Simulation summary

Q: What does r2SCAN give for vacancy-ordered double perovskite Rb2WCl6 (Fm-3m)?
A: The density of states within about 0.2 eV of the Fermi level is 1.292 states/eV per atom.

Task: estimate the PBEsol result for LaB6 (#221) (-2.4% (001) biaxial strain).
Answer: density of states within about 0.2 eV of the Fermi level 0.123 states/eV per atom, energy relative to the unstrained cell 19.47 meV/atom and mean in-plane stress, positive in tension -13.65 GPa

Measurements on MgB2 (P6/mmm) find a plasma energy of 6.3 eV (roughly, along c, from the spectral weight below 1.7 eV, at room temperature, by ellipsometry and reflectivity, on a single crystal) and a plasma energy of 6.3 eV (in the basal plane, 295 K, ellipsometry and reflectivity).
Q: What does r2SCAN give for AlB2-type MgB2 (#191)?
A: The density of states within about 0.2 eV of the Fermi level is 0.218 states/eV per atom, the mean Fermi velocity is 8.697 10⁵ m/s, the Drude plasma energy (mean over directions) is 7.079 eV, the Drude plasma energy (in the basal plane) is 7.247 eV, the Drude plasma energy (along c) is 6.730 eV and the resistivity times mean free path, ρλ (mean over directions) is 9.319 10⁻¹⁶ Ω m².

Q: What does PBEsol give for HfZrCSi (P4/mmm)?
A: The density of states within about 0.2 eV of the Fermi level is 0.190 states/eV per atom, the mean Fermi velocity is 4.240 10⁵ m/s, the shear modulus (Hill average) is 94.63 GPa, the Young's modulus (Hill average) is 237.3 GPa, the elastic constant C11 is 286.5 GPa and the elastic constant C12 is 141.0 GPa.

In experiments on TaHfC2 (alloy, Fm-3m), the Young's modulus is 549 GPa (95.7% dense).
Q: What does PBEsol give for TaHfC2 (#164)?
A: The density of states within about 0.2 eV of the Fermi level is 0.291 states/eV per atom, the mean Fermi velocity is 5.930 10⁵ m/s, the shear modulus (Hill average) is 170.0 GPa, the Young's modulus (Hill average) is 420.6 GPa, the elastic constant C11 is 505.1 GPa and the elastic constant C12 is 129.7 GPa.

Task: estimate the r2SCAN result for NiCuAl (#156).
Answer: density of states within about 0.2 eV of the Fermi level 0.508 states/eV per atom, mean Fermi velocity 5.112 10⁵ m/s, shear modulus (Hill average) 59.69 GPa, Young's modulus (Hill average) 158.4 GPa, elastic constant C11 239.0 GPa and elastic constant C12 108.3 GPa

Task: estimate the PBEsol result for B2 RuSi (uniaxial strain ε = +0.75% along [110]) (remark: doubtful).
Answer: density of states within about 0.2 eV of the Fermi level 0.125 states/eV per atom

Q: What does PBEsol give for SrAg2Sn2 (I4/mmm)?
A: The density of states within about 0.2 eV of the Fermi level is 0.326 states/eV per atom.

Q: What does r2SCAN give for Ba2N (#166) (under 0.5 GPa)?
A: The density of states within about 0.2 eV of the Fermi level is 0.530 states/eV per atom, the mean Fermi velocity is 3.088 10⁵ m/s, the Drude plasma energy (mean over directions) is 2.140 eV, the Drude plasma energy (in the basal plane) is 2.578 eV, the Drude plasma energy (along c) is 0.666 eV and the resistivity times mean free path, ρλ (mean over directions) is 36.41 10⁻¹⁶ Ω m².

Task: estimate the PBEsol result for ZrIn (#129) (at the lattice parameters of ZrAg).
Answer: density of states within about 0.2 eV of the Fermi level 1.177 states/eV per atom, mean Fermi velocity 3.032 10⁵ m/s, Drude plasma energy (mean over directions) 4.514 eV, Drude plasma energy (in the basal plane) 4.926 eV, Drude plasma energy (along c) 3.551 eV and resistivity times mean free path, ρλ (mean over directions) 9.793 10⁻¹⁶ Ω m²

Task: estimate the PBE result for LaCuSb2 (#129) (at the lattice parameters of LaAgSb2) (remark: doubtful: the k-mesh, or the interpolation on it, may be too coarse).
Answer: density of states within about 0.2 eV of the Fermi level 0.290 states/eV per atom

Task: estimate the PBE result for NiAs-type NiTe (remark: doubtful).
Answer: density of states within about 0.2 eV of the Fermi level 0.626 states/eV per atom and mean Fermi velocity 4.695 10⁵ m/s

Task: estimate the rev-vdW-DF2 result for TiRhAl2 (#156) (at the lattice parameters of TiAgAl2).
Answer: density of states within about 0.2 eV of the Fermi level 0.884 states/eV per atom and mean Fermi velocity 2.561 10⁵ m/s

Q: What does PBE give for rocksalt HfC (uniaxial strain ε = -1.5% along [001])?
A: The density of states within about 0.2 eV of the Fermi level is 0.141 states/eV per atom, the Drude plasma energy (mean over directions) is 3.536 eV, the Drude plasma energy (in the basal plane) is 3.528 eV, the Drude plasma energy (along c) is 3.553 eV, the resistivity times mean free path, ρλ (mean over directions) is 27.74 10⁻¹⁶ Ω m² and the resistivity times mean free path, ρλ (in the basal plane) is 27.79 10⁻¹⁶ Ω m².

Task: estimate the WC result for Heusler YAu2In (Fm-3m).
Answer: density of states within about 0.2 eV of the Fermi level 0.413 states/eV per atom and mean Fermi velocity 8.379 10⁵ m/s

Task: estimate the WC result for AuCd-type MoPt.
Answer: density of states within about 0.2 eV of the Fermi level 0.730 states/eV per atom and mean Fermi velocity 3.769 10⁵ m/s